ferruccite (NaBF4) (space group Cmcm), pressurized to 3 GPa | HSE | theoretical minimum direct band gap 11.02 eV
ScAl4N5 (space group I-4m2) | HSE | theoretical minimum direct band gap 3.828 eV; vs lab value: Al0.8Sc0.2N (alloy, P63mc): band gap = 5.0 eV (film, absorption edge from spectroscopic ellipsometry)
Pb3ZnSn2Te6 (space group Amm2), on the lattice of Pb3CdSn2Te6 | HISS (remark: doubtful) | theoretical minimum direct band gap 1.268 eV
YSbO3 (space group R3m), at 1.5 GPa | r²SCAN | theoretical minimum direct band gap 4.115 eV
AuRbI2 (space group P6_3/mmc) | HSE | theoretical minimum direct band gap 4.155 eV
LiBa2CuAs2 (space group P-6m2) | r²SCAN | theoretical minimum direct band gap 0.789 eV
Sr3Na3P2Sb (space group P-62m) | HSE | theoretical minimum direct band gap 1.542 eV
CsRb3Sr2Ca2As4 (space group Fmm2), at 1.5 GPa | HSE | theoretical minimum direct band gap 2.105 eV
ordered Mg0.25Cd0.5Hg0.25S (space group Pm), uniaxial ε_[001] = +2.4%, ε_⊥ = 0 | HSE | theoretical minimum direct band gap 2.037 eV
pyrochlore Sc2Si2O7 (space group Fd-3m) | HSE | theoretical minimum direct band gap 5.700 eV
LN-type TiZnO3, uniaxial ε_[1-100] = +1.6%, ε_⊥ = 0 | DD-RSH-CAM | theoretical minimum direct band gap 5.896 eV; vs lab value: unstrained TiZnO3 (R-3): band gap = 3.06 eV
HgGeF6 (space group R-3) | vdW-DF2 | theoretical minimum direct band gap 2.473 eV
Rb2SICl3Br2 (space group Fmm2) | PBEsol+D3(BJ) | theoretical minimum direct band gap 1.519 eV
Al6P3SbAs2 (space group Cm) | HSEsol | theoretical minimum direct band gap 1.738 eV
GaIn2Sc3N6 (space group P3m1), +3.38% shear deformation between [1-100] and [0001] | LC-ωPBE | theoretical minimum direct band gap 7.284 eV
ordered Ca4NBiTe0.5Se0.5 (space group Amm2) | HSE | theoretical minimum direct band gap 1.817 eV
ordered Ga0.6Al0.4P0.6Sb0.4 (space group Imm2), -1% equibiaxial strain in (001) | HSE | theoretical minimum direct band gap 1.009 eV
Cs2LiScCl6 (space group P-3m1), on the lattice of Cs2LiAlCl6 | HSE | theoretical minimum direct band gap 5.509 eV
BaSe3 (space group P-42_1m), +3.6% axial strain in the [100] direction | HSE | theoretical minimum direct band gap 1.834 eV; vs lab value: unstrained BaSe3 (P-421m): smallest direct gap = 1.7 eV (powder, optical absorption edge)
cubic CaF2, starting from the CaF2 prototype | PBEsol+D3 | theoretical minimum direct band gap 7.628 eV; vs lab value: smallest direct gap = 11.7 eV (fluorite, single crystal, Γ15-Γ1 interband transition, above exciton peak, reflection spectra)
CaZn3SeTe3 (space group R3m), -0.8% biaxial strain in the (0001) plane | HSE | theoretical minimum direct band gap 2.259 eV
Se (space group C2/c) | r²SCAN+D3(BJ) | theoretical minimum direct band gap 0.674 eV; vs lab value: Se (P3221): smallest direct gap = 1.95 eV (at an unstated temperature)
AuSiAs (space group R3m), -1.5% uniaxial strain along [11-20] | DD-RSH-CAM | theoretical minimum direct band gap 1.901 eV
Zn4RhSc (space group F-43m), +1.2% axial strain in the [001] direction | sX-LDA | theoretical minimum direct band gap 0.624 eV
B6P2AsSb3 (space group P3m1) | LDA (remark: doubtful: the gap is so narrow that the bands may be crossed or inverted) | theoretical minimum direct band gap 0.554 eV
AgKCsSb (space group P2_1/m) | HSE | theoretical minimum direct band gap 1.721 eV
1T-SnSSe, +1% axial strain in the [11-20] direction | r²SCAN+D3(BJ) | theoretical minimum direct band gap 1.764 eV
MgCdZnO3 (space group Cm) | HSEsol | theoretical minimum direct band gap 2.291 eV
TiSi3C4 (space group Cm) | optB88-vdW | theoretical minimum direct band gap 1.645 eV
ZnCdMgS3 (space group P3m1), -3.6% equibiaxial strain in (0001) | MVS | theoretical minimum direct band gap 2.724 eV
Sn2MgCaO6 (space group Imm2) | HSEsol+SOC | theoretical minimum direct band gap 3.565 eV
ordered CuIn0.5Al0.5Se2 (space group I-4), +1.5% equibiaxial strain in (001) | LDA | theoretical minimum direct band gap 0.266 eV